Compound & Space group & System & Theory & Remark & Result & expt. \\
\hline
Ti$_4$NbN$_5$ & R-3m, No. 166 & - & PBEsol & - & DOS within ~0.4 eV of E$_F$ 0.415 states/eV per atom & - \\
palladium ditelluride & P-3m1, No. 164 & - & PBEsol & - & a 4.034 angstrom; lattice constant c 5.086 angstrom; density ρ 8.376 g cm⁻³; mean nearest-neighbour distance 2.697 angstrom; closest atom–atom distance 2.697 angstrom & a = 4.03, c = 5.12 Å, density 8.3 g/cm³ (Cd(OH)2 (C6) type, single crystal, X-ray density) \\
Na$_2$CoSnO$_4$ & C2/m, No. 12 & neutral cobalt-site vacancy, 32-atom simulation cell, with respect to the elemental phases & PBE & - & E$_f$ 0.52 eV & - \\
WMoS2Se2 & Pm & - & HSE06@PBE & - & theoretical E$_g$ 1.23 eV & WMoS2Se2 (alloy, P63/mmc): optical gap 1.74 eV (nanostructure, UV-Vis absorbance) \\
ordered In$_{0.75}$Ga$_{0.25}$Se$_{0.25}$S$_{0.75}$ & Pm, No. 6 & - & PET-OMat-S+D3(BJ) (machine-learned potential) & - & formation enthalpy -0.58 eV per atom & - \\
SnSi5Ge6 & P-4m2 & - & MACE-MPA-0 (machine-learned potential) & - & C$_{44}$ 40.21 GPa & - \\
WNbS$_3$Te & P3m1, No. 156 & - & rSCAN & doubtful & DOS within ~0.4 eV of E$_F$ 0.466 states/eV per atom & - \\
ordered KCl$_{0.6}$Br$_{0.4}$ & C2/m, No. 12 & - & PBE & - & isotropic shear modulus μ (Hill approximation) 8.47 GPa; Young's modulus (Voigt–Reuss–Hill average) 21.40 GPa & - \\
PtPdGeSi & Pmn2$_1$, No. 31 & (100)-oriented surface, 7.2 Å thick film & PBEsol & - & E$_{vac}$ − E$_F$ 4.75 eV & - \\
lead sulfide & P6$_3$mc, No. 186 & (10-10)-oriented surface, 7.1 Å thick film & r2SCAN & - & VBM depth below vacuum 5.23 eV & PbS (Fm-3m): ionisation energy 5 eV (photoemission threshold) \\
ordered Ge$_{0.125}$Si$_{0.875}$ & R3m, No. 160 & substitutional phosphorus impurity at the germanium site, 1/4 substitution & PBEsol & doubtful: it includes the strain energy of another functional's geometry & energy of substitution 0.07 eV & - \\
LiLaIn$_6$ & P4/mmm, No. 123 & neutral lanthanum antisite on the lithium site, 32 atoms/cell & PBEsol & - & average nearest-neighbor outward relaxation at the defect site 0.099 angstrom; displacement d$_{max}$ of the most displaced host atom 0.115 angstrom & - \\
gallium phosphide & - & (11-20) film, t ≈ 8 Å, outermost P atoms replaced with Sb & PBE & - & mean nearest-neighbour distance 2.428 angstrom; thickness between the outermost atoms 7.042 angstrom; separation between a replacement atom and the closest atom in the rest of the thin film 2.614 angstrom & - \\
ScInGa$_2$O$_6$ & R3, No. 146 & substitutional cadmium impurity at the gallium site (site 1 of 2), 1/8 substitution & PBEsol & - & a 5.242 angstrom; lattice constant c 14.08 angstrom; ⟨d$_{NN}$⟩ (dopant site, 6-fold coordination) 2.214 angstrom; atomic volume change ΔΩ/Ω$_0$ 2.236 % & - \\
RuIr & P-3m1, No. 164 & - & PET-MAD-S 1.6 (machine-learned potential) & - & formation enthalpy -0.03 eV per atom & - \\
Ta2W2Mo & Cm & - & LDA+SOC & - & DOS within ~0.2 eV of E$_F$ 0.506 states/eV per atom & - \\
CsSeO4 & I41/amd & (001) surface, 14.6 Å film & PBEsol & - & mean nearest-neighbour distance 1.891 angstrom; film thickness measured between the outermost atomic centers 12.68 angstrom; closest atom–atom distance 1.657 angstrom & - \\
HfSnS2Se2 & P2/m & - & PBE+D3(BJ) & without LO-TO splitting & highest optical phonon frequency at Γ 303 1/cm & - \\
copper & Fm-3m, No. 225 & (111)-oriented surface, 8.4 Å thick film & SevenNet-0 (machine-learned potential) & - & E$_{surf}$ 1.30 J/m² & Cu (fcc, Fm-3m): mean surface energy 1.75 J/m² \\
SnSi$_2$Ge$_3$ & I-4m2, No. 119 & (100)-oriented surface, slab thickness 8.1 Å, H-passivated & HSE06@PBE & - & VBM depth below vacuum 4.66 eV & - \\
ThRhGa & P31m & neutral Ga-on-Rh antisite (next to 3 Ga and 6 Th), 27-atom cell, from the pure elements & PBEsol & - & E$_f$ 1.20 eV & - \\
LaCrAsS & P4/nmm, No. 129 & - & PBEsol & - & a 4.529 angstrom; lattice constant c 8.504 angstrom & - \\
ordered Sc$_{0.6}$Al$_{0.4}$N & R-3m, No. 166 & substitutional magnesium impurity at the aluminum site, 25% Mg doping & PBE & - & a 3.104 angstrom; lattice constant c 37.95 angstrom; ⟨d$_{NN}$⟩ (dopant site, 6-fold coordination) 2.252 angstrom; atomic volume change ΔΩ/Ω$_0$ 2.340 % & - \\
Ti$_3$TaNbRu$_5$ & Pm, No. 6 & - & LDA & - & DOS within ~0.4 eV of E$_F$ 0.912 states/eV per atom & - \\
As2Se3 & R-3m & sheet, 2 layers & PBE+D3(BJ) & - & cleavage energy 0.42 J/m² & - \\
HfZrN2 & P-3m1 & - & LAK & - & DOS within ~0.4 eV of E$_F$ 0.236 states/eV per atom & - \\
AlRe$_3$ & Fm-3m, No. 225 & - & MS2 & - & mean atomic volume 14.2 Å3/atom & - \\
rutile-type zirconia & - & (100)-oriented surface, 12.3 Å thick film & PW91 & doubtful: it includes the strain energy of another functional's geometry & E$_{surf}$ 1.07 J/m² & ZrO2 (monoclinic, P21/c): mean surface energy 3.4 J/m² (surface enthalpy, anhydrous surface, averaged over facets, calorimetry on nanoparticles) \\
ordered Cd$_{0.25}$Zn$_{0.75}$O & Pm, No. 6 & - & PBE & - & mean atomic volume 13.5 Å3/atom & - \\
PtPdSi & P-62m, No. 189 & - & r2SCAN & doubtful: it includes the strain energy of another functional's geometry & formation enthalpy -0.73 eV per atom & - \\
ZnNi$_3$TiSiO$_8$ & R3m, No. 160 & - & CHGNet 0.3.0 (machine-learned potential) & - & isotropic shear modulus μ (Hill approximation) 46.12 GPa; Young's modulus (Voigt–Reuss–Hill average) 124.3 GPa; highest Γ-point phonon frequency of the simulation cell 703.2 1/cm; Ni$_4$TiSiO$_8$–Zn$_4$TiSiO$_8$ mixing energy (F-43m endmembers as reference) -5.850 meV atom⁻¹; VRH Poisson's ratio 0.347; longitudinal sound velocity v$_l$ (polycrystalline) 6.199 km/s & - \\
TaNbO$_5$ & P2$_1$/m, No. 11 & (010)-oriented surface, 5.7 Å thick film & HSE06@PBE & - & theoretical E$_g$ 4.18 eV & - \\